DFT results

6H-RbMgCl₃ / r²SCAN+rVV10 / mean atomic volume: 25.0 Å^3/atom; vs experiment: volume 25.54 Å³/atom (diffraction)
marcasite-type FeP₂ (space group Pnnm), temperature: 600, doping: 21 / a constant relaxation time in r²SCAN with spin-orbit coupling / n-type Seebeck coefficient S (CRTA, n = 10²¹ cm⁻³, T = 600 K): -127 μV K⁻¹ / CRTA Seebeck coefficient α at a p-type doping level of 10²¹ cm⁻³ and 600 K: 254 μV K⁻¹
TlScO2 (space group R-3m) / r²SCAN / total magnetic moment per atom: 0.00 μB per atom
ThPt₃ (space group Pm3̄m) / r²SCAN, from the Fermi surface / average Drude plasma frequency: 2.18 eV
Hf₃RhN (space group Cmcm) / r²SCAN / crystallographic density D_x: 13.35 g cm⁻³ / signed distance to the hull of all other phases (positive above): -2 meV atom⁻¹ / cohesive energy: 7.09 eV/atom / DOS at E_F: 0.44 per eV per atom
HfCuSn (space group P6₃mc) / phonons alone in PBEsol, at 300 K / electron mean free path λ (300 K): 7.4 nm
K₂NiS₂ (space group Ibam) / r²SCANh / calculated band gap E_g: 2.29 eV
Ca4Ga3Te (space group Cmcm) / GGA-PBE / total magnetic moment per atom: 0.00 μB per atom
KNaTl₂Se₄ (space group I422) / r²SCAN+rVV10 / static dielectric constant κ: 20.7
InHf2N3 (space group R-3m) / r²SCAN+rVV10 / spectral width of the transparent region above the lowest plasmon frequency: 0.27 eV / hyperbolic window width ΔE: 0.00 eV / chroma: 9 / L*: 62 / a*: 8 / b* component in CIE L*a*b* color space: 2
PON (space group P3₂) / r²SCAN / total magnetic moment per atom: 0.00 μB per atom
W₃Al₁₀Si₂ (space group Cm) / GGA-PBE / mean atomic volume: 15.7 Å^3/atom
In₂Po (space group P3̄m1) / r²SCAN+rVV10 / total magnetic moment per atom: 0.00 μB per atom
Li₅Ge₂ (space group R3̄m) / r²SCAN / mean atomic volume: 14.8 Å^3/atom
2H-LiTaSe₂ / r²SCAN / mean atomic volume: 18.0 Å^3/atom
Ca₂HgBiAs (space group Cmc2₁) / r²SCAN / formation energy from the elements: -0.89 eV/atom
B2O3 (space group R3) / r²SCAN / total magnetic moment per atom: 0.00 μB per atom
CaZrF₆ (space group P4₂/m) / an optimally tuned hybrid (PBE-based) / optimally tuned α_SR: 42.6 % / spread of the Wannier function used for tuning: 0.59 Å²
CdAs₂O₆ (space group P3̄1m) / r²SCAN / crystallographic density D_x: 5.95 g cm⁻³ / signed distance to the hull of all other phases (positive above): -77 meV atom⁻¹ / cohesive energy: 4.02 eV/atom
SiC (space group P6₃/mmc) / r²SCAN+rVV10 / formation energy from the elements: 0.24 eV/atom; vs experiment: SiC (cubic, beta, F-43m): formation enthalpy -65.3 kJ/mol (298.15 K)
TiMo₂Sn (space group I4/mmm) / r²SCAN / maximum local moment m_max: 0.44 μ_B / saturation magnetisation μ_0M_s: 0.00 T / magnitude of the spin polarisation of the Fermi-level density of states: 0.0 % / ferromagnetic stabilization energy relative to the lowest competing magnetic order: -11 meV per magnetic atom
SbF₅ (space group I4/m) / HSE / calculated minimum direct band gap: 6.64 eV
tetradymite-type Sb₂Te₂Se (space group R3̄m) / r²SCAN+rVV10 / mean atomic volume: 31.1 Å^3/atom; vs experiment: volume 30.32 Å³/atom (302 K, diffraction)
TiNbO₃N (space group P1̄) / r²SCAN / formation energy from the elements: -2.61 eV/atom